Calculated properties

## Mg2ZnSi2 [P2/c], (001) surface, 16.7 Å film
PBE+D4 results
work function: 3.7 eV

## Ga₃SeTe₂, nanosheet
DFT (LDA) results
ionization potential: 5.2 eV

## zinc-blende InSb [F4̄3m, #216]
DFT-PBEsol results
volume: 35 Å³ per atom
measured: volume 33.85 Å³/atom (diffraction)

## In₂SeTe [P3m1, #156]
HSE06@PBE results
calculated smallest direct gap: 0.720 eV

## GePt₄Si₃ [Pm, #6]
DFT-PBEsol results
volume: 15 Å³ per atom

## S₄SeSn₄Te₃ [P3m1, #156], nanosheet, 2-layer-thick film
PBEsol+D3 results
cleavage energy: 0.5 J/m²

## karrooite (MgO₅Ti₂), (001) surface plane, t_film = 10.0 Å
DFT-PBE results
electron affinity: 3.9 eV

## RhCo [C2/m]
SevenNet-0 (machine-learned potential) results
formation energy: 0.0 eV per atom

## AuCu, (110) film, about 10 Å thick, with Ti for the outermost Au
DFT-PBEsol results
largest spin moment on one atom: 0.005 μB

## H₃La(110) [Fm3̄m, #225], t_film = 11.7 Å
PBE+D3(BJ) results
ionization potential: 2.5 eV

## FeNi(001) [Pmma, #51], t_film = 4.3 Å
DFT-PBEsol results
work function: 4.7 eV

## hexagonal Cl₃Gd(0001), t_film = 4.0 Å
DFT-r2SCAN results
electron affinity: 4.4 eV

## PtPdSi2 [Pmc21]
PET-OMat-S (machine-learned potential) results
remark: without LO-TO splitting
highest zone-center phonon frequency: 389 cm⁻¹

## Ge₂Sb₄SeTe₇ [Cm, #8], nanosheet, number of layers: 1
rVV10 results
remark: doubtful
electron affinity: 5.1 eV

## HfZrGe2O8 [I-4], neutral Ge vacancy (site 1 of 2), 24-atom cell
PBE0@PBE results
calculated widest gap near the Fermi level: 3.396 eV
calculated gap between filled and empty levels: 2.657 eV
net spin moment of the cell: 4 μB
largest spin moment on one atom: 0.427 μB

## MgZnSe2 [P3m1], (11-20) surface, 6.2 Å film
DFT-PBE results
surface energy: 0.3 J/m²

## 3C-GaP(110), t_film = 7.7 Å
revPBE results
electron affinity: 3.9 eV
measured: electron affinity 3.74 eV ((110) face, photoemission ionisation energy less the band gap)

## CuSn₄(010) [Ccce, #68], t_film = 18.1 Å
DFT-PBE results
density of states within about 0.2 eV of the Fermi level: 0.512 states/eV per atom

## wurtzite BrLi(101̄0), t_film = 14.3 Å
DFT-PBE results
calculated smallest direct gap: 4.946 eV
measured: bulk BrLi (NaCl structure, Fm-3m): band gap 7.6 eV

## CoSiTi [Pnma, #62]
MACE-MPA-0 (machine-learned potential) results
volume: 13 Å³ per atom

## As₂K₄Zn [R3̄m, #166], gold substituting for zinc, site fraction 1/4
PBE0 results
calculated gap between filled and empty levels: 1.311 eV
net spin moment of the cell: 1 μB
largest spin moment on one atom: 0.169 μB

## BCo₃(001) [Pnma, #62], t_film = 10.9 Å
PET-OMat-S (machine-learned potential) results
surface energy: 2.7 J/m²

## L10 NiPt(101) [P4/mmm, #123], t_film = 13.0 Å
MEAM (force field) results
surface energy: 1.7 J/m²

## B₂NP [P3m1, #156]
DFT-PBE results
remark: doubtful
mean electronic relative permittivity: 8.090
long-wavelength refractive index (mean over directions): 2.844

## Al₄AsP₂Sb [R3m, #160], germanium substituting for antimony, site fraction 1/4
DFT-PBE results
substitution energy: 0.2 eV

## Br₂Pb [Cmce, #64], nanosheet, number of layers: 1
DFT-r2SCAN results
ionization potential: 7.3 eV

## bcc K
DFT-PBEsol results
density: 0.948 g/cm³
measured: density 0.86 g/cm³ (bcc)

## Li₃Te₃Tl [Pm3̄m, #221]
MACE-MPA-0 (machine-learned potential) results
bulk modulus: 29 GPa

## SrCuSb [P63/mmc], Se substituting for Sb, 1 in 8
DFT-r2SCAN results
lattice constant a: 4.471 Å
lattice constant c: 8.948 Å
mean distance from the doped site to its 3 nearest neighbours: 2.588 Å
change in volume per atom: -1.336 %

## MgN₂Zr(101̄0) [R3̄m, #166], t_film = 3.7 Å
DFT-PBE results
mean distance to the nearest neighbour: 2.020 Å
distance between the film's outermost nuclei: 3.140 Å
shortest distance between two atoms: 1.972 Å

## InGaPAs [Cm]
DFT-PBE results
lattice constant a: 13.72 Å
lattice constant b: 4.125 Å
lattice constant c: 7.165 Å
density: 4.830 g/cm³
mean distance to the nearest neighbour: 2.469 Å
β of the conventional cell: 99.89 °

## AsK₂SbSn₂ [P3m1, #156]
MACE-MPA-0+D3(BJ) (machine-learned potential) results
elastic constant C44: 17.98 GPa
Poisson's ratio (Hill average): 0.277
longitudinal speed of sound in a polycrystal: 3.397 km/s
transverse speed of sound in a polycrystal: 1.887 km/s
elastic Debye temperature: 197.6 K